Simulation summary

tetragonal IrPtRu3Si5 in P4mm by MACE-MPA-0 (machine-learned potential) => lowest Γ-point phonon frequency excluding acoustic modes (imaginary reported as negative) -83.75 1/cm
Ni6InSn in P4/mmm by MACE-MPA-0 (machine-learned potential) (remark: without LO-TO splitting) => highest-frequency Γ mode without LO–TO splitting 236 1/cm
hexagonal NiIr11 in P-6m2, uniaxial strain ∥ [1-100]: -1.2% by optB88-vdW => density of states N(E) averaged over approximately E_F ± 0.4 eV 1.300 states/eV per atom
rhombohedral zinc metastannate (ZnSnO3) in R32 by SevenNet-l3i5 (machine-learned potential) => elastic stiffness constant C44 44.96 GPa, ν_VRH 0.355, longitudinal sound speed in the polycrystalline material 5.773 km s⁻¹, transverse sound velocity v_t of the polycrystalline aggregate 2.738 km s⁻¹, θ_D from elastic constants 401.6 K
tetragonal In2Sc5N7 in I4/mmm, under biaxial strain of -0.75% in the (001) plane by PBEsol => V/N 11.5 Å3/atom
tetragonal GaLiCs2Cl6 in P4/mmm by PBEsol => directionally averaged hole effective mass (harmonic mean) 1.515 m₀
MoSSe, 2D slab, under an in-plane biaxial strain of +2% by HSE06@PBE => calculated direct gap E_g,dir 1.793 eV
monoclinic potassium hexachlorotellurate (K2TeCl6) in P2_1/c by PBEsol => V/N 29.5 Å3/atom [experiment: K2TeCl6 (Fm-3m): volume 28.96 Å³/atom (diffraction)]
ordered PbS0.5Se0.5, 2D slab by HSE06 => calculated band gap E_g 1.98 eV
monoclinic ordered Ga0.8Al0.2P0.6As0.4 in Cm by PET-OMAD-S (machine-learned potential) => lowest Γ-point phonon frequency excluding acoustic modes (imaginary reported as negative) 67.32 1/cm
hexagonal Ni3Pd3GeSi2 in P-6, 16 GPa by PBEsol => ΔV/V_0 -6.482 %
monoclinic Hg2PdPt in C2/m by PBEsol => density of states N(E) averaged over approximately E_F ± 0.2 eV 0.415 states/eV per atom, ⟨v_F⟩ 6.852 10⁵ m/s
cubic SnCdLi2 in Fm-3m by revPBE (remark: without LO-TO splitting) => highest-frequency Γ mode without LO–TO splitting 285 1/cm
hexagonal V3Sc3N8 in P-6 by PET-OMat-S (machine-learned potential) => V/N 14.7 Å3/atom
tetragonal ordered Cd0.2Hg0.8Te in I-4m2 by PET-OMat-S+D3(BJ) (machine-learned potential) (remark: without LO-TO splitting) => highest-frequency Γ mode without LO–TO splitting 147 1/cm [experiment: Cd0.2Hg0.8Te (alloy, F-43m): highest zone-centre phonon 152 cm⁻¹ (film, 300 K, far-infrared reflectivity)]
cubic NbTiSr2O6 in Fm-3m, uniaxial strain ∥ [110]: +1.5% by RPBE+U => density of states N(E) averaged over approximately E_F ± 0.2 eV 0.213 states/eV per atom
hexagonal LaBr3 in P63/m by PBEsol => length of lattice vector a 7.921 Å, cell length c 4.450 Å, density ρ 5.201 g/cc, mean nearest-neighbor separation 3.063 Å, shortest bond length from Br to its first coordination sphere 3.063 Å, longest Br–X distance (X = first-shell neighbor) 3.133 Å [experiment: a = 7.965, c = 4.512 Å, density 5.1 g/cm³ (hexagonal, 298 K)]
cubic Sr3AsCl3 in Pm-3m, fixed Sr3PCl3 cell by RPBE+D3 => electron band mass 0.42 m₀
tetragonal ordered Si0.5Ge0.25Sn0.25 in P-4m2, under biaxial strain of -2.4% in the (001) plane by PBE => lowest Γ-point phonon frequency excluding acoustic modes (imaginary reported as negative) 77.77 1/cm
monoclinic AgB3P3 in Pm by PBE => E_f 0.18 eV atom⁻¹
trigonal Mg2CaSb2 in P-3m1 by PBEsol => elastic stiffness constant C33 69.13 GPa, elastic stiffness constant C44 29.68 GPa, ν_VRH 0.235, longitudinal sound speed in the polycrystalline material 4.475 km s⁻¹, transverse sound velocity v_t of the polycrystalline aggregate 2.633 km s⁻¹, θ_D from elastic constants 286.6 K [experiment: longitudinal speed of sound 4.33 km/s (polycrystal), transverse speed of sound 2.716 km/s (polycrystal)]
orthorhombic ZnIn2Pd in Pmm2, fixed PdCd2Zn cell by revPBE => density of states N(E) averaged over approximately E_F ± 0.2 eV 0.330 states/eV per atom, ⟨v_F⟩ 7.590 10⁵ m/s
hexagonal Al3Zr4 in P6/mmm, under biaxial strain of +2.4% in the (0001) plane by PBE => density of states N(E) averaged over approximately E_F ± 0.2 eV 0.497 states/eV per atom, total energy per atom referenced to zero strain 14.94 meV per atom, avg. in-plane stress (+ = tension) 5.083 GPa
Cs2NaBiF6 in Fm-3m by r²SCAN => V/N 19.1 Å3/atom [experiment: volume 19.40 Å³/atom (diffraction)]